First-principles data

r2SCAN+U predicts that KTP-type KVO(PO$_{4}$) has a density of 3.13 g/cm³ and an energy above competing phases of -34 meV/atom.

In the lab, AgCuS (Cmcm) shows a density of 6.194 g/cm³ (stromeyerite, X-ray density). r2SCAN meta-GGA predicts that AgCuS (space group Cmcm, no. 63) has a density of 6.14 g/cm³, an energy above competing phases of 12 meV/atom and a cohesive energy of 3.42 eV/atom.

r2SCAN meta-GGA gives Ni$_{5}$SnSi$_{4}$ (space group Cmc2$_{1}$, no. 36) a density of 6.61 g/cm³, an energy above competing phases of 90 meV/atom, a cohesive energy of 4.87 eV/atom and a states at Fermi level of 0.27 per eV per atom.

r2SCAN meta-GGA gives BaCuP (space group P6$_{3}$/mmc, no. 194) a density of 5.50 g/cm³, an energy above competing phases of -62 meV/atom, a cohesive energy of 3.99 eV/atom and a states at Fermi level of 0.11 per eV per atom.

Experiment gives PbTe (Fm-3m) a volume of 29.18 Å³/atom (diffraction). r2SCAN+rVV10 gives altaite (PbTe) a volume of 34.2 Å³/atom.

r2SCAN meta-GGA gives RuSbS (space group P21/c) an energy of formation of -0.54 eV/atom.

Experiment gives TiF3 (R-3c) a density of 2.98 g/cm³ and a cohesive energy of 5.36 eV per atom (heats of formation). DFT (PBE) gives cubic TiF$_{3}$ a density of 2.83 g/cm³, an energy above competing phases of -189 meV/atom, a cohesive energy of 5.53 eV/atom and a states at Fermi level of 0.55 per eV per atom.

r2SCAN meta-GGA predicts that Ba2EuSbO6 (space group Fm-3m) has a net moment of 0.60 μB/atom.